DFT results

Compound; Space group; Case; Method; Result; measured
PbSiC2; #160; fixed GeSiC2 cell; r2SCAN+rVV10; "mean nearest-neighbor separation 1.897 Å; average distance from the Pb site to its first coordination shell 2.438 Å"; -
CsHTe; #11; -; PBEsol+D4; formation enthalpy -0.52 eV/atom; -
ordered Zr0.25Hf0.75Si0.75Ge0.25; #6; fixed ZrTi3Si3Ge cell; HSEsol; calculated band gap 0.00 eV; -
AgAu2PdIn2; P3m1; -; TM; N(E) within ~0.2 eV of E_F 0.267 states/eV per atom; -
ordered Cd0.8Zn0.2Se; #82; (001) in-plane biaxial strain of -2.4%; PBEsol; conduction-band effective mass 0.06 m_0; -
CH4N2S; Pmc21; at 2 GPa; HSE06+D3; volume 9.5 Å^3/atom; -
CdSiCl6; #148; -; r2SCAN; "mass density 3.289 g cm⁻³; mean nearest-neighbor separation 2.279 Å; unit-cell edge length a 6.096 Å; lattice parameter c 16.62 Å; average distance from the Cl site to its first coordination shell 2.224 Å"; -
AgZn2GaS4; #5; -; HSE06; total-energy difference E − E(ordered I-42m) 12.56 meV/atom; -
In5P2Bi2Sb; C2; -1.5% biaxial strain in the (001) plane; r2SCAN; "unit-cell edge length a 13.95 Å; b lattice parameter 6.281 Å; lattice parameter c 9.972 Å; mass density 6.173 g cm⁻³; mean nearest-neighbor separation 2.655 Å; d_min(Sb–first shell) 2.811 Å"; -
C3H6N8; #2; at 2 GPa; DD-RSH-CAM; calculated band gap 6.89 eV; -
Ba2AlO4; I4/mmm; -; PET-OMAD-S (machine-learned potential); bulk modulus B_0 101 GPa; -
Y2BiO2; #139; -; vdW-DF3-opt1; N(E) within ~0.2 eV of E_F 0.123 states/eV per atom; -
ordered Ga0.5Al0.5Te0.125Se0.875; #156; (0001) in-plane biaxial strain of +0.75%; r2SCAN+D3(BJ); conduction-band effective mass 0.57 m_0; -
C6H10O6; C2; at 6 GPa; rVV10; volume 7.3 Å^3/atom; C6H10O6 (C2) at ambient pressure: volume 9.23 Å³/atom (296 K, diffraction)
CaInBr3; #160; -; AFQMC; cohesive energy 3.415 eV/atom; -
Sc3VN4; #13; -; MACE-MPA-0 (machine-learned potential); volume 10.6 Å^3/atom; -